crystal	symmetry	functional	result	experiment
Lu2Bi2O5Se	I-4m2	HSE06+D3	theoretical Eg (direct) 2.13 eV; D_calc 9.65 g cm⁻³	-
InCr3S6	R-3	r2SCAN meta-GGA	theoretical Eg (direct) 1.44 eV	-
NiAs-type manganese selenide	-	HSE06 hybrid DFT	theoretical Eg (direct) 2.65 eV	MnSe (F-43m): band gap 3.4 eV (film)
BaCO2F2	C2/m, monoclinic	HSE06 hybrid DFT	theoretical Eg (direct) 7.27 eV	-